Computed values

Mo3CuAl2 in P2/m, No. 10 was studied in PET-OMat-S (machine-learned potential), where its volume equals 14.9 Å³ per atom. Within vdW-DF3-opt2, Rb2CdF2Cl2 in I4/mmm, No. 139 is found to have a volume of 23.5 Å³ per atom. Within PBEsol, MgCdGe2P4 in I-4, No. 82 is found to have a volume of 22.0 Å³ per atom. Within PET-OMAD-S (machine-learned potential), In2GaSb2As in P3m1, No. 156 is found to have a volume of 30.4 Å³ per atom. SnVAsO6 in P312, No. 149 was studied in HSE06 (remark: not the ground state), where its volume equals 10.3 Å³ per atom. VRe in Pm-3m was studied in mBEEF, where its volume equals 13.5 Å³ per atom. KSe8 in I-4m2 was studied in r2SCAN (remark: doubtful: it relaxed to a cell whose proportions differ from the given one's by over 8%), where its volume equals 35.4 Å³ per atom. V2AgGa in P4/mmm, No. 123 was studied in r2SCAN, where its volume equals 14.4 Å³ per atom. Within vdW-DF2, Sn2SiGe5 in Cm, No. 8 (biaxially strained by +3% in the (001) plane) is found to have a volume of 30.1 Å³ per atom. BaAcGaO4 in I4mm, No. 107 was studied in r2SCAN+D3(BJ), where its volume equals 14.5 Å³ per atom. NaCl-type indium(III) phosphide was studied in GAM, where its volume equals 21.7 Å³ per atom. Experimentally, InP (F-43m) has a volume of 25.03 Å³/atom (diffraction). ZnCd5S4Te2 in P1, No. 1 was studied in HSE06, where its volume equals 27.4 Å³ per atom. Within PBEsol, Ag2AlBS4 in I-4, No. 82 is found to have a volume of 18.1 Å³ per atom. V2Au in P-1, No. 2 was studied in HISS, where its volume equals 14.4 Å³ per atom. Within HISS, In7PAs6 in R3m, No. 160 (-1% uniaxial strain parallel to [11-20]) is found to have a volume of 27.3 Å³ per atom. Within HISS, SrAu4P2 in R-3m, No. 166 is found to have a volume of 19.8 Å³ per atom. PNO in Cc, No. 9 (biaxially strained by +2% in the (001) plane) was studied in PET-OMat-S+D3(BJ) (machine-learned potential), where its volume equals 12.8 Å³ per atom. Within r2SCAN+D3(BJ)-ATM, YGe2TaO8 in I-4, No. 82 is found to have a volume of 10.5 Å³ per atom. Zr2InN in R3m was studied in r2SCAN, where its volume equals 17.5 Å³ per atom. BaSr3Cl4Br4 in I4mm, No. 107 was studied in LDA, where its volume equals 29.6 Å³ per atom. HfTi2V6Mn3 in Immm, No. 71 (biaxially strained by -2.4% in the (001) plane) was studied in HISS, where its volume equals 13.0 Å³ per atom. Within AM05, CdPtNiZn in I-4m2, No. 119 is found to have a volume of 14.3 Å³ per atom. AuCu2Sn in P3m1, No. 156 was studied in PBEsol, where its volume equals 16.4 Å³ per atom. MgInP in P3m1, No. 156 was studied in PET-OMat-S (machine-learned potential), where its volume equals 23.3 Å³ per atom. Within r2SCAN, Na3LuBr6 in R3, No. 146 is found to have a volume of 30.3 Å³ per atom. MgPb3Sn2S6 in P3m1, No. 156 was studied in r2SCAN, where its volume equals 24.4 Å³ per atom. Within rMS-RPBEl, V2Ag2C in R-3m, No. 166 is found to have a volume of 13.5 Å³ per atom. Within PBEsol, NaBaAgSnS4 in I-4, No. 82 is found to have a volume of 24.9 Å³ per atom. Ti6HfNb2In3 in Cmmm (+1.2% biaxial strain in the (001) plane) was studied in PET-OMat-S (machine-learned potential), where its volume equals 19.1 Å³ per atom. Within HSE06, InGa5BSb7 in R3m, No. 160 is found to have a volume of 28.2 Å³ per atom. Within HISS, Zr2Mo3Ir in R-3m is found to have a volume of 17.5 Å³ per atom. Within r2SCAN, Cu2GeO3 in Imm2 is found to have a volume of 11.8 Å³ per atom.